Computed values

With HSE06@PBE, we obtain for glaserite-type K3NaSe2O8 (+3% [1-100] uniaxial strain, lateral dimensions fixed) a calculated VBM–CBM gap of 5.88 eV.
Calculations on TlCrTe2 [P4/mmm] with LDA yield a calculated VBM–CBM gap of 0.00 eV.
Calculations on IF3 [Cmc21] with GW (G₀W₀@PBE) yield a calculated VBM–CBM gap of 4.85 eV.
With HSE06@PBE, we obtain for SnSSe [Cm] (+2% [010] uniaxial strain, lateral dimensions fixed) a calculated VBM–CBM gap of 1.32 eV. Experiment gives SnSSe (alloy, P-3m1) a band gap of 1.59 eV (nanostructure, diffuse reflectance).
Calculations on nickel monosilicide (NiSi) [Pmmn] (-2.4% axial strain in the [010] direction) with LDA yield a calculated VBM–CBM gap of 0.00 eV. As measured, unstrained NiSi (Pnma) has a band gap of 0 eV (a metal, no gap).
Calculations on a two-dimensional crystal of ZrSeTe (uniaxial ΔL/L0 = -1.6% along the in-plane direction orthogonal to a shortest lattice vector) with PBEsol yield a calculated VBM–CBM gap of 0.00 eV.
Calculations on hexagonal zinc sulfide ((11-20) biaxial strain, ε = -2.4%) with PBEsol yield a calculated VBM–CBM gap of 2.02 eV. When unstrained ZnS (2H, P63mc) is measured, the band gap is 3.91 eV (2 K, gap at Gamma).
With HSE06@PBE, we obtain for a sheet of MoSSe (+1% biaxial strain in its plane) a calculated VBM–CBM gap of 1.85 eV.
Calculations on W2Se3Te [P3m1] ((0001) biaxial strain, ε = +1%) with GW (G₀W₀@PBE) yield a calculated VBM–CBM gap of 1.14 eV.
With WC, we obtain for TiSiC2 [P3m1] (fixed HfSiC2 cell) a calculated VBM–CBM gap of 0.92 eV.
Calculations on cubic PbZrO3 [Pm-3m] with HSE06@PBE yield a calculated VBM–CBM gap of 3.50 eV.
With LDA, we obtain for TaMoCSn [Pmm2] (fixed GeMoCSn cell) a calculated VBM–CBM gap of 0.00 eV.
With r2SCAN, we obtain for InAl2BAs4 [P3m1] a calculated VBM–CBM gap of 0.00 eV.
With WC, we obtain for spinel mercury chromium sulfide (-3% axial strain in the [110] direction) a calculated VBM–CBM gap of 0.00 eV. As measured, unstrained HgCr2S4 (Fd-3m) has an optical gap of 1.4 eV (optical absorption edge).
With PBE, we obtain for a two-dimensional crystal of ScBiSb2Te6 (isotropic in-plane strain of +1.5%) a calculated VBM–CBM gap of 0.81 eV.
Calculations on SnGe7Si4 [P3m1] (+1% biaxial strain in the (0001) plane) with BLYP yield a calculated VBM–CBM gap of 0.00 eV.
Calculations on Co3Sn2 [R-3m] ((0001) biaxial strain, ε = +4.5%) with PBE yield a calculated VBM–CBM gap of 0.00 eV.
With PBEsol, we obtain for HfWSiPd [Pmmm] a calculated VBM–CBM gap of 0.00 eV.
With GW (G₀W₀@PBE), we obtain for NaCl-type silver chloride ((110) biaxial strain, ε = +1.5%) a calculated VBM–CBM gap of 2.02 eV. Experimentally, unstrained AgCl (rock-salt, Fm-3m) has a band gap of 3.2 eV (300 K, indirect).
With PBE0@PBE, we obtain for magnesium metagermanate (MgGeO3) [P4mm] (at a pressure of 1.5 GPa) a calculated VBM–CBM gap of 3.88 eV. When MgGeO3 (Pbca) at ambient pressure is measured, the optical gap is 5.68 eV (polycrystal, 295 K, diffuse reflectance).
Calculations on MgSn5O6 [Cm] with RPBE yield a calculated VBM–CBM gap of 1.21 eV.
With r2SCAN+rVV10, we obtain for GeSi7C8 [R3m] a calculated VBM–CBM gap of 1.68 eV.
With PBE, we obtain for WMoSSe3 [Cm] a calculated VBM–CBM gap of 0.77 eV.
Calculations on FeNi2Te4 [Fd-3m] with LDA yield a calculated VBM–CBM gap of 0.00 eV.